Calculated properties

CHGNet 0.3.0 (machine-learned potential) gives WNb<sub>6</sub>TaC<sub>4</sub> (P3m1, No. 156) (ε<sub>biax</sub> = -0.5% in the (0001) plane) a volume of 14 Å³/atom.
PBEsol gives AlIn<sub>6</sub>Sb<sub>7</sub> (R3m, No. 160) a volume of 34 Å³/atom.
SevenNet-l3i5 (machine-learned potential) gives InNiY (P-62m, No. 189) a volume of 20 Å³/atom.
r2SCAN gives CuMoNb<sub>2</sub> (P4/mmm, No. 123) a volume of 16 Å³/atom.
r²SCAN+rVV10 gives PtZrHfSe<sub>6</sub> (Cm, No. 8) a volume of 24 Å³/atom.
PET-MAD-S 1.6 (machine-learned potential) predicts that AgSn2Sb (R-3m) has a volume of 26 Å³/atom.
HSE06 gives CdRbSbCl<sub>6</sub> (P312, No. 149) (ε<sub>biax</sub> = +2.4% in the (0001) plane) a volume of 34 Å³/atom.
MACE-MPA-0 (machine-learned potential) predicts that Sr2LuSbO6 (C2/m) has a volume of 14 Å³/atom.
PBEsol predicts that Tl<sub>5</sub>Ir<sub>2</sub>Ba (Immm, No. 71) has a volume of 25 Å³/atom.
LDA predicts that Sn<sub>2</sub>CaTe<sub>3</sub> (P-3m1, No. 164) has a volume of 31 Å³/atom.
SevenNet-0 (machine-learned potential) gives Ga3Al2P4Sb (R3m) (-1.5% biaxial strain in the (11-20) plane) a volume of 22 Å³/atom.
PET-OMAD-S (machine-learned potential) predicts that CuAg<sub>9</sub> (P4/m, No. 83) (ε<sub>biax</sub> = -3% in the (100) plane) has a volume of 16 Å³/atom.
PBEsol gives CuLiPb<sub>2</sub>S<sub>2</sub>F<sub>2</sub> (P-4m2, No. 115) a volume of 17 Å³/atom.
PBEsol predicts that PtCo<sub>3</sub>Fe<sub>2</sub> (P-3m1, No. 164) (uniaxial strain ε = -1.2% along [0001]) has a volume of 12 Å³/atom.
EAM (force field) predicts that D019 MoCo3 (P63/mmc) (-0.5% biaxial strain in the (0001) plane) has a volume of 12 Å³/atom. As measured, unstrained MoCo3 (P63/mmc) has a volume of 11.69 Å³/atom (diffraction).
MACE-MPA-0 (machine-learned potential) predicts that ScMnPd2 (P4/mmm) has a volume of 16 Å³/atom.
PBEsol gives cubic quadruple perovskite Mn<sub>7</sub>SrO<sub>12</sub> (ε<sub>biax</sub> = -3% in the (001) plane) a volume of 10 Å³/atom.
PET-OMat-S (machine-learned potential) predicts that SnNiErLi (F-43m, No. 216) has a volume of 17 Å³/atom.
rev-vdW-DF2 gives In<sub>3</sub>B<sub>5</sub>N<sub>6</sub>As<sub>2</sub> (Pmm2, No. 25) a volume of 16 Å³/atom.
PET-OMat-S (machine-learned potential) predicts that Ti3Te4 (C2/m) has a volume of 24 Å³/atom.
GFN1-xTB (tight binding) gives ordered Si<sub>0.5</sub>Ge<sub>0.4</sub>Sn<sub>0.1</sub> (Imm2, No. 44) (at 6 gigapascals) a volume of 22 Å³/atom.
PBEsol gives BaSrAu2Sn (Imm2) (Imm2 order with 47% unlike pairs) a volume of 28 Å³/atom.
PBEsol predicts that CoCs<sub>5</sub>SO<sub>2</sub> (P4/mmm, No. 123) has a volume of 34 Å³/atom.
r2SCAN gives Sn<sub>3</sub>SeTe<sub>2</sub> (I4/mmm, No. 139) a volume of 31 Å³/atom.